Calculated properties

Q: What does DFT-PBE give for monoclinic Ti$_{2}$CrN$_{3}$ (C2/m)?
A: The net magnetic moment μ is 0.24 Bohr magnetons per atom.

Task: estimate the DFT (LDA) result for VZrSe4 (P-6m2).
Answer: net magnetic moment μ 0.13 Bohr magnetons per atom

Q: What does DFT-PBE give for cubic Co$_{2}$MnTi (Fm$\bar{3}$m) (on the lattice of Co2MnGa)?
A: The net magnetic moment μ is 1.21 Bohr magnetons per atom.

Q: What does DFT-PBE give for Heusler MnCu$_{2}$In?
A: The net magnetic moment μ is 0.94 Bohr magnetons per atom.
As measured, it has a saturation moment per atom of 1 μB (moment per Mn).

Task: estimate the DFT-PBE result for HfTaFe4 (P63mc) (+1.5% biaxial strain in the (0001) plane, other dimensions held).
Answer: net magnetic moment μ 1.01 Bohr magnetons per atom

Task: estimate the DFT-PBEsol result for hexagonal YRu$_{3}$GaBi (P$\bar{6}$m2) (remark: doubtful).
Answer: net magnetic moment μ 0.11 Bohr magnetons per atom

Q: What does DFT-PBE give for orthorhombic NbWV$_{2}$O$_{8}$ (Cmm2) (+2.4% biaxial strain in the (100) plane, other dimensions held)?
A: The net magnetic moment μ is 0.35 Bohr magnetons per atom.

Task: estimate the DFT-PBE result for tetragonal FeCo$_{7}$ (P4/mmm) (+2.25% shear strain between [110] and [001]).
Answer: net magnetic moment μ 1.75 Bohr magnetons per atom

Q: What does hybrid DFT (HSE06) give for PbMnCl6 (Pmma)?
A: The net magnetic moment μ is 0.50 Bohr magnetons per atom.

Task: estimate the DFT-PBE result for trigonal Co$_{2}$PdPtNi$_{2}$ (P3m1).
Answer: net magnetic moment μ 0.93 Bohr magnetons per atom

Task: estimate the DFT-PBE result for Ca2MoFeSi2 (P-4m2) (at 3 GPa).
Answer: net magnetic moment μ 0.39 Bohr magnetons per atom

Q: What does rSCAN give for orthorhombic MgFeF$_{4}$ (Cmmm) (-2.25% uniaxial strain along [001])?
A: The net magnetic moment μ is 0.67 Bohr magnetons per atom.

Q: What does DFT-PBEsol give for tetragonal MnFeNi$_{6}$ (P4/mmm) (-2.4% biaxial strain in the (110) plane)?
A: The net magnetic moment μ is 1.21 Bohr magnetons per atom.

Q: What does optB88-vdW give for orthorhombic Fe$_{2}$MnPd$_{3}$Ni$_{2}$ (Pmmm) (remark: not the ground state)?
A: The net magnetic moment μ is 1.31 Bohr magnetons per atom.

Q: What does PBE+U give for orthorhombic PbVOF$_{4}$ (Fdd2)?
A: The net magnetic moment μ is 0.14 Bohr magnetons per atom.

Q: What does PW91 give for MnNiAl2 (P4/mmm)?
A: The net magnetic moment μ is 0.54 Bohr magnetons per atom.
When Ni0.5Mn0.5Al (alloy, Pm-3m) is measured, the saturation moment per atom is 0.385 μB (4 K, vibrating sample magnetometry).

Q: What does DFT-PBE give for D023 MnPd3 (I4/mmm) (spins alternating (100) planes)?
A: The net magnetic moment μ is 0.00 Bohr magnetons per atom.

Task: estimate the DFT (LDA) result for MgMn6Sn6 (P6/mmm) (+2% biaxial strain in the (0001) plane).
Answer: net magnetic moment μ 1.00 Bohr magnetons per atom

Q: What does DFT (r2SCAN) give for monoclinic Ba$_{4}$CoFe$_{8}$O$_{17}$ (C2)?
A: The net magnetic moment μ is 0.23 Bohr magnetons per atom.

Q: What does LDA (VWN) give for tetragonal Mn$_{2}$Ir$_{3}$Au$_{3}$ (P$\bar{4}$m2) (on the lattice of Mn2Co3Au3)?
A: The net magnetic moment μ is 0.88 Bohr magnetons per atom.

Task: estimate the PBE0 result for double perovskite barium nickel tungstate.
Answer: net magnetic moment μ 0.20 Bohr magnetons per atom

Q: What does revTPSS give for monoclinic PtNi$_{3}$ (P2/m)?
A: The net magnetic moment μ is 0.53 Bohr magnetons per atom.
In the lab, Ni0.75Pt0.25 (alloy) shows a saturation moment per atom of 0.44 μB.

Task: estimate the DFT-PBEsol result for W3ReS8 (P-6m2) (at 0.5 GPa).
Answer: net magnetic moment μ 0.02 Bohr magnetons per atom

Task: estimate the DFT-PBE result for tetragonal Fe$_{2}$Pd$_{3}$Ag$_{3}$ (P4mm) (on the lattice of Fe2Co3Ag3).
Answer: net magnetic moment μ 0.89 Bohr magnetons per atom